DFT results

stannite Cu2CdSnSe4 (I-42m), +0.5% biaxial strain in the (001) plane | DFT-r2SCAN | volume: 25 Å^3/atom [observed: unstrained Cu2CdSnSe4 (I-42m): volume 24.26 Å³/atom (diffraction)]
B5N4P (R3m) | PET-MAD-S 1.6 (machine-learned potential) | volume: 7 Å^3/atom
TiZrO4 (Cmmm) | DFT-PBEsol | volume: 12 Å^3/atom
rock-salt SrSe | DFT-PBE | volume: 31 Å^3/atom [observed: volume 30.23 Å³/atom (diffraction)]
8H-ZnS, (0001) in-plane biaxial strain of -2% | DFT-PBE | volume: 20 Å^3/atom [observed: unstrained ZnS (8-layer polytype, P63mc): volume 19.71 Å³/atom (diffraction)]
19H-SiC, (10-10) in-plane biaxial strain of +2% | non-SCC DFTB (tight binding) | volume: 11 Å^3/atom [observed: unstrained SiC (P3m1): volume 10.34 Å³/atom (diffraction)]
rhombohedral ordered AlAs0.8Sb0.2 (R3m, No. 160), +1.6% [0001] uniaxial strain | DFT-PBEsol | volume: 24 Å^3/atom
hexagonal EuCoPdAl9 (P-6m2, No. 187) | DFT-PBEsol | volume: 18 Å^3/atom
tetragonal La2ScAlO6 (P4/mmm, No. 123), pressurized to 6 GPa | MACE-MPA-0 (machine-learned potential) | volume: 12 Å^3/atom
WRu3O8 (Pmmm), +0.5% biaxial strain in the (001) plane | DFT (LDA) | volume: 10 Å^3/atom
rhombohedral GaInPSb (R3m, No. 160), -0.8% [0001] uniaxial strain | DFT-PBEsol | volume: 27 Å^3/atom
orthorhombic Ag3Cu3SnSb (Pmm2, No. 25) | DFT-PBEsol | volume: 16 Å^3/atom
rhombohedral ordered Cd3P1.5As0.5 (R-3m, No. 166) | DFT-PBEsol | volume: 24 Å^3/atom
Ta2WMoSe8 (P3m1) | PBE+D3(BJ) | volume: 21 Å^3/atom
hexagonal TaWSe4 (P-6m2, No. 187) | PBE+D3(BJ) | volume: 20 Å^3/atom
rhombohedral Co3Ge2S2 (R-3m, No. 166), -2.4% [0001] uniaxial strain | PET-OMat-S (machine-learned potential) | volume: 14 Å^3/atom
TiSi2 (Fm-3m) | DFT-PBE | volume: 18 Å^3/atom [observed: TiSi2 (Fddd): volume 14.14 Å³/atom (diffraction)]
trigonal Ga2CS (P3m1, No. 156) | DFT-r2SCAN | volume: 16 Å^3/atom
trigonal SnO2 (P3_221, No. 154) | PW91 | volume: 17 Å^3/atom [observed: SnO2 (P42/mnm): volume 11.92 Å³/atom (diffraction)]
trigonal Se (P3_221, No. 154), pressurized to 4.5 GPa | SevenNet-0 (machine-learned potential) | volume: 25 Å^3/atom [observed: Se (P21/c) at ambient pressure: volume 30.13 Å³/atom (diffraction)]
trigonal ordered GaSe0.5S0.5 (P3m1, No. 156), +2% [11-20] uniaxial strain | PET-OMat-S+D3(BJ) (machine-learned potential) | volume: 23 Å^3/atom
tetragonal NaCuO (I4/mmm, No. 139), (001) in-plane biaxial strain of +1% | MACE-MPA-0 (machine-learned potential) | volume: 16 Å^3/atom [observed: unstrained NaCuO (I4/mmm): volume 15.27 Å³/atom (diffraction)]
Hf3Ta2S2Se8 (Cm), -1% biaxial strain in the (010) plane | PBE+D3(BJ) | volume: 22 Å^3/atom
orthorhombic BaFe2C2O7 (Cmcm, No. 63) | PBE+U | volume: 14 Å^3/atom